Calculated properties

[r2SCAN+U] CoF2 (space group P-31m): average volume per atom = 11.4 Å3/atom; vs lab value: CoF2 (P42/mnm): volume = 11.68 Å³/atom (293 K, diffraction)
[r2SCAN meta-GGA] rhodium niobium oxide (RhNbO4) (space group Cmcm): average volume per atom = 11.1 Å3/atom
[r2SCANh] Ra2ZrTiO6 (space group R3m): average volume per atom = 14.2 Å3/atom
[r2SCAN meta-GGA] TaW3SiP (space group C2): average volume per atom = 14.5 Å3/atom
[r2SCAN+D4] TiAs2O7 (space group C2): average volume per atom = 12.6 Å3/atom; vs lab value: TiAs2O7 (C2/c): volume = 12.46 Å³/atom (298 K, diffraction)
[r2SCAN meta-GGA] cadmium aluminum bismuth telluride (CdAlBiTe) (space group R3m): average volume per atom = 33.6 Å3/atom
[r2SCAN meta-GGA] lutetium zirconium lead selenide (LuZr4Pb3Se) (space group P-31m): average volume per atom = 22.9 Å3/atom
[r2SCAN meta-GGA] cobalt nickel silicide (CoNiSi) (space group P6_3/mmc): average volume per atom = 10.7 Å3/atom
[r2SCAN+rVV10] MgAg3PS (space group F-43m): average volume per atom = 17.9 Å3/atom
[vdW-DF-cx] TlSbP2Se6 (space group R3): average volume per atom = 27.1 Å3/atom
[r2SCAN meta-GGA] YBO3 (space group Cm): average volume per atom = 10.8 Å3/atom; vs lab value: YBO3 (Cmcm): volume = 10.89 Å³/atom (diffraction)
[r2SCAN+U] cesium iron oxide (CsFeO2) (space group P4_12_12): average volume per atom = 18.8 Å3/atom
[B3LYP] Cs2HfO3 (space group Cmcm): average volume per atom = 22.6 Å3/atom
[r2SCAN meta-GGA] Hf-Ni-Ga compound Hf2NiGa8 (space group P4/mmm): average volume per atom = 16.2 Å3/atom
[r2SCAN+U] α-PbO2-type MnF2: average volume per atom = 12.9 Å3/atom; vs lab value: MnF2 (P42/mnm): volume = 13.10 Å³/atom (diffraction)
[DFT (PBE)] sodium praseodymium telluride (NaPrTe2) (space group Fd-3m): average volume per atom = 34.4 Å3/atom; vs lab value: volume = 33.19 Å³/atom (diffraction)
[r2SCAN+U] copper manganese vanadium oxide (CuMnVO5) (space group C2/c): average volume per atom = 11.8 Å3/atom
[r2SCAN meta-GGA] EuYTiO5 (space group P21/m): average volume per atom = 13.7 Å3/atom
[r2SCAN+rVV10] Tl2GeTe5 (space group I4/mcm): average volume per atom = 32.5 Å3/atom
[r2SCAN meta-GGA] Na3NiO2N (space group Cmc21): average volume per atom = 12.9 Å3/atom
[r2SCAN meta-GGA] cesium platinum arsenide (Cs2PtAs2) (space group Cmcm): average volume per atom = 33.0 Å3/atom
[DFT (PBE)] potassium palladium arsenide (K2PdAs2) (space group Cmcm): average volume per atom = 29.2 Å3/atom
[r2SCAN+rVV10] lutetium iron iodide (LuFeI) (space group P-3m1): average volume per atom = 25.1 Å3/atom
[r2SCAN+rVV10] Rb2Pb2TeSe2 (space group C2/c): average volume per atom = 39.4 Å3/atom